tetragonal Mg4Au3Ga (space group P4/mmm, no. 123), Sn_Ga center, 1/4 substitution by BEEF-vdW (remark: doubtful: it includes the strain energy of another functional's geometry) → substitution energy 0.22 eV
Cu3PSe4 (space group Pmn21) by DFT-LDA (remark: doubtful) → theoretical widest gap near the Fermi level 0.234 eV; vs lab value: band gap = 1.35 eV (optical band gap)
ZrTi3Ni4Ge4 (space group P-43m) by HSE06 hybrid DFT → bulk modulus 160 GPa
tetragonal Co5InAl4 (space group P4/mmm, no. 123), (110) face, 8.0 Å thick layer by optPBE-vdW (remark: doubtful: it includes the strain energy of another functional's geometry) → surface energy 1.91 J/m2